formula & space group & case & experimental value & functional & remark & result \\
\hline
wurtz-stannite Cu₂ZnGeSe₄ & - & - & - & DFT (r2SCAN) & - & onset of strong absorption (10 per μm) 1.623 eV; reflectance at 589 nm 29.71 %; refractive index at 589 nm 3.149; extinction coefficient at 589 nm 0.841; refractive index at 193 nm 2.233; extinction coefficient at 193 nm 1.927 \\
NiVO₄ & #74 & - & - & hybrid DFT (HSE06) & - & net magnetic moment 0.2 μB per atom \\
Lu5BiSe4 & Immm & - & - & hybrid DFT (HSE06) & - & volume 24 Å³ per atom \\
MnTiSb₂ & #164 & two-up, one-down spin sequence & - & MS-B86bl & doubtful & energy relative to the parallel start 107.8 meV per Mn atom \\
PdGeS & #29 & under biaxial strain of +1.5% in the (010) plane, other dimensions fixed & - & optPBE-vdW & - & reflectance at 589 nm 56.89 %; refractive index at 589 nm 4.126; extinction coefficient at 589 nm 3.465; refractive index at 193 nm 1.456; extinction coefficient at 193 nm 1.453 \\
TiCo2Ga & Fm-3m & - & - & GAM & - & bulk modulus 167 GPa \\
Ca₂In₆SiGe & #38 & - & - & hybrid DFT (HSE06) & - & calculated band gap 0.0 eV \\
CrVHfN₃ & #156 & - & - & SOGGA11 & - & volume 10 Å³ per atom \\
AuLi₄ & #87 & - & - & DFT (LDA) & - & bulk modulus 40 GPa \\
PbTiGeO₅ & #15 & 16 GPa & - & TASK & - & median energy of the optical transitions 8.105 eV \\
Zr₄O₂SbS & #187 & - & - & SevenNet-l3i5 (machine-learned potential) & doubtful: it relaxed to a cell whose proportions differ from the given one's by over 8% & formation energy -1.6 eV per atom \\
Nb6FeBi2 & P-62m & - & - & r²SCAN+rVV10 & - & density of states within about 0.2 eV of the Fermi level 0.710 states/eV per atom \\
Mg₂Si & #62 & - & Mg2Si (Fm-3m): volume = 21.22 Å³/atom (diffraction) & PET-OMat-S (machine-learned potential) & - & volume 20 Å³ per atom \\
PdAu₅Ni₄ & #65 & - & - & DFT-PBEsol & - & volume 14 Å³ per atom \\
LaNi₄Co & #65 & - & - & v2-sregTM & - & density of states within about 0.2 eV of the Fermi level 0.798 states/eV per atom; spin polarisation near the Fermi level -56.11 %; largest spin moment on one atom 1.612 μB \\
Mn5Co6Ge & Immm & +2% uniaxial strain along [001] & - & DFT (r2SCAN) & - & calculated band gap 0.0 eV \\